DFT results

- LiCaSi2 (space group Pnma): r2SCAN+rVV10 cell volume per atom 20.0 Å³/atom; vs observed: volume = 20.26 Å³/atom (diffraction)
- iron digermanide (space group Fm-3m): DFT (r2SCAN) cell volume per atom 16.1 Å³/atom